At the r2SCAN meta-GGA level, Co3Ga (Pm-3m) (+2% biaxial strain in the (001) plane) shows a magnetization M of 1.2 μB/atom.

At the r2SCAN meta-GGA level, Sc6RuSe2 (P-62m) (on the lattice of Sc6RuTe2) shows a mean nearest-neighbor separation of 2.874 Å and a ⟨d_NN⟩ (Se site, 9-fold coordination) of 3.041 Å.

According to optB88-vdW, FeCu2Al4 (I4/mmm, #139) (remark: doubtful: it includes the strain energy of another functional's geometry) has a formation energy of -0.2 eV per atom.

At the r2SCAN meta-GGA level, Rb3NaS2 (P-4m2) shows a formation energy of -1.2 eV per atom.

At the r2SCAN meta-GGA level, Cu5Pt3 (P4/mmm, #123) shows an electronic DOS in a window of about ±0.2 eV centered on the Fermi energy of 0.526 states/eV per atom.

According to GGA-PBEsol, GaAlBP3 (Cm, #8) has a V/N of 17 Å3/atom.

According to MACE-MPA-0 (machine-learned potential), Ru2Ag2Co (R3m) has a frequency of the lowest Γ-point optical mode (negative values denote imaginary frequencies) of 46.16 cm^-1.

At the r2SCAN meta-GGA level, AgCl3 (R-3m, #166) shows a C11 of 28.23 GPa, a C12 of 19.94 GPa, a C13 of 35.85 GPa, a C33 of 107.9 GPa and a C44 of -3.71 GPa.

At the MS-PBEl level, LaPbBi2 (P4/mmm) (remark: doubtful) shows an electronic DOS in a window of about ±0.2 eV centered on the Fermi energy of 0.593 states/eV per atom and a mean magnitude of the group velocity on the Fermi surface of 7.146 10⁵ m/s.

According to rev-vdW-DF2, ordered WSe0.25Te1.75 (Pm, #6) (ε_[100] = +1.6%, uniaxial) has a V/N of 25 Å3/atom.

At the r2SCAN meta-GGA level, MgCuP (P4/nmm) shows a formation energy of -0.5 eV per atom.

At the vdW-DF-cx level, CrAs2 (Pnnm, #58) (↑↑↓↓ spin order) shows an electronic DOS in a window of about ±0.4 eV centered on the Fermi energy of 0.510 states/eV per atom, a highest spin magnetic moment among all atomic sites of 1.894 Bohr magnetons and a magnetic energy difference ΔE vs. the FM-start calculation of 40.71 meV per Cr atom.

According to GGA-PBEsol, CaAl2Po4 (I422, #97) has a calculated bandgap of 0.6 eV.

According to evGW0@PBEsol, BaSrCu2O8 (P1) has a calculated min. direct gap of 2.178 eV.

According to HSE03, Zr5Mo2 (I4/mmm, #139) (lattice fixed to that of Nb5Mo2) has a calculated bandgap of 0.0 eV.

At the GGA-PBEsol level, UNi5 (F-43m, #216) ((001) biaxial strain, ε = +3%) shows a strain energy per atom of 18.41 meV per atom and a half-trace of the in-plane stress tensor (compression negative) of 7.625 GPa.

At the GGA-PBEsol level, Al2PAs (R3m) (remark: doubtful: it relaxed to a cell whose proportions differ from the given one's by over 8%) shows a transverse elastic wave velocity in the polycrystal of 3.723 km/s and a Debye temperature Θ_D from the average sound velocity of 442.6 K.

At the GGA-PBEsol level, W3Co2Al3 (P-62m, #189) (remark: without LO-TO splitting) shows a highest Γ-point phonon frequency of 356 cm^-1.

According to TASK, TaCoSi (F-43m) has a calculated bandgap of 1.6 eV.

According to rev-vdW-DF2, Sn3Ge7Si2 (Cm, #8) has a formation energy of 0.1 eV per atom.

At the r2SCAN+SOC level, CaInSn4 (Immm, #71) (lattice fixed to that of SrInSn4) shows an electronic DOS in a window of about ±0.2 eV centered on the Fermi energy of 0.405 states/eV per atom.

According to vdW-DF, RbZnAuTe2 (Cmme) (-1.2% biaxial strain in the (010) plane) has a calculated min. direct gap of 2.047 eV.

At the sX-LDA level, InNF (C2/m, #12) (remark: doubtful: it relaxed to a cell whose proportions differ from the given one's by over 8%) shows a calculated bandgap of 1.6 eV.

At the HSE06 hybrid DFT level, AgZnGaSe3 (Cm, #8) (ε_[010] = +0.5%, uniaxial) shows a calculated bandgap of 1.1 eV.

At the SevenNet-0 (machine-learned potential) level, Cs2LiRuC6N6 (Fm-3m, #225) shows a formation energy of -0.3 eV per atom.

According to r2SCAN+D3(BJ), C24H18N6 (P-1, #2) has a V/N of 10 Å3/atom. When C24H18N6 (P-1) is measured, the volume is 10.20 Å³/atom (298 K, diffraction).

According to HSE06 hybrid DFT, WIr2 (C2/m) has a formation energy of -0.3 eV per atom.

At the rev-vdW-DF2 level, Sn4Si3 (R3m, #160) ((0001) biaxial strain, ε = +2%) shows an electronic DOS in a window of about ±0.4 eV centered on the Fermi energy of 0.101 states/eV per atom.

At the r2SCAN meta-GGA level, Fe3CoS6 (R-3, #148) shows a magnetization M of 0.3 μB/atom.

At the GGA-PBEsol level, TiWO5 (Pmc21, #26) (ε_[100] = -0.75%, uniaxial) shows a m_e* of 0.99 m_e.

According to PET-OMat-S (machine-learned potential), Mg2NiAl (P63/mmc, #194) (ε_[1-100] = +1.5%, uniaxial) has a V/N of 17 Å3/atom.

According to MACE-MPA-0 (machine-learned potential), Ti3RuCoCu (I4/mmm, #139) (ordered I4/mmm structure with 100% unlike-atom pairs) has a G_Hill of 44.96 GPa, a VRH Young's modulus of 122.7 GPa, a highest Gamma-point phonon wavenumber of the calculated cell of 277.3 cm^-1, an energy relative to the P4mm ordering of 5.036 meV per atom, a ν_H of 0.365 and an isotropic aggregate V_P of 5.442 km/s.